DFT-LDA gives Mn2Ir4HgGe in R-3m (+3% biaxial strain in the (0001) plane, other dimensions held) a density of states within about 0.2 eV of the Fermi level of 0.651 states/eV per atom, a spin polarisation near the Fermi level of 84.20 % and a largest spin moment on one atom of 3.413 μB.

PET-OMat-S (machine-learned potential) predicts that InB3N2As2 in R3m, rhombohedral (under 16 GPa) has a volume of 11.4 Å³/atom.

DFT-LDA predicts that Al3PAs2 in I-4m2, tetragonal (remark: doubtful) has a mean electron effective mass of 0.33 m_e.

DFT (PBEsol) predicts that hexagonal gallium mononitride (ε_[11-20] = +1%, uniaxial) has a mean transverse strain of -0.247 %.

DFT (PBEsol) gives BaSrMo2O6 in P4/mmm (-2.4% biaxial strain in the (001) plane) a lattice constant a of 3.893 Å, a lattice constant c of 8.072 Å, a density of 6.963 g/cm³, a mean distance to the nearest neighbour of 2.122 Å, a shortest distance from Mo to its first shell of neighbours of 1.946 Å and a longest distance from Mo to its first shell of neighbours of 2.050 Å.

DFT (PBEsol) gives NiCu in Cmmm, orthorhombic a volume of 10.9 Å³/atom.

HSE03 gives cubic perovskite lead metastannate a calculated smallest direct gap of 3.950 eV. Experimentally, PbSnO3 (Fd-3m) has a band gap of 2.8 eV (powder, UV-vis diffuse reflectance).

PBE+U gives CsMnW2O8 in P-1 a volume of 20.3 Å³/atom.

DFT (PBE) predicts that a nanosheet of Cr2PbGeI2 has a mean distance to the nearest neighbour of 2.789 Å, a height between the outermost atoms of 7.900 Å, a lattice constant a of 4.108 Å and a mean distance from the Cr site to its 6 nearest neighbours of 2.838 Å.

DFT (PBEsol) gives hexagonal niobium diboride a formation energy of -0.79 eV/atom. Experimentally, it has a formation enthalpy of -180 kJ/mol (give or take 0.016, one of five measurements, from −0.60 to −0.85 eV, at 298 K).

MACE-MPA-0 (machine-learned potential) predicts that CsLuTi2O6 in Amm2, orthorhombic has a formation energy of -3.01 eV/atom.

DFT-LDA gives a sheet of TiSeTe a density of states within about 0.2 eV of the Fermi level of 0.454 states/eV per atom.

DFT (PBEsol) gives SnSi5Ge6 in Pmm2, orthorhombic (ε_[010] = +0.75%, uniaxial) (remark: doubtful: the gap is so narrow that the bands may be crossed or inverted) a calculated smallest direct gap of 0.156 eV.

SevenNet-0+D3(BJ) (machine-learned potential) predicts that Bi5AsSe3Te3 in P3m1, trigonal (+1% (0001) biaxial strain) has an energy relative to the unstrained cell of 0.937 meV/atom and a mean in-plane stress, positive in tension of 0.504 GPa.

WC predicts that a nanosheet of lead monoselenide (PbSe) (using the SnSe cell parameters) has a calculated band gap of 1.24 eV.

HSE06@PBE predicts that CdHgZn2S4 in Cm, monoclinic has a calculated band gap of 1.88 eV.